According to DFT-PBEsol, hexagonal NiCo2Sn2 in P-6m2 (remark: not the ground state) has a net magnetization of 0.39 μB per atom.
According to DFT (r2SCAN), cubic VRhSn in F-43m has a compression modulus of 162 GPa.
At the DFT-PBEsol level, monoclinic In6PSb2As3 in C2 shows a volume per atom of 29.7 A^3/atom.
According to PET-MAD-S 1.6 (machine-learned potential), monoclinic CdInGaSe2Te2 in C2 has a lowest zone-center optical phonon frequency (negative if imaginary) of 51.14 cm⁻¹.
According to DFT-PBEsol, AgAlS2 in P-4m2 has a low-frequency dielectric constant of 8.3.
According to vdW-DF, monoclinic ZnCdSSe in Cm (pressure: 1 GPa) has a calculated lowest direct bandgap of 1.036 eV. In experiments on Cd0.5Zn0.5S0.5Se0.5 (wurtzite, P63mc), the band gap is 2.45 eV (film, 300 K, optical transmission).
According to HSE03, Zr6Al2GaC3 in C2/m has a volume per atom of 17.1 A^3/atom.
At the DFT (LDA) level, InGa5Te3Se3 in Cm shows an average electron effective mass of 0.16 m₀.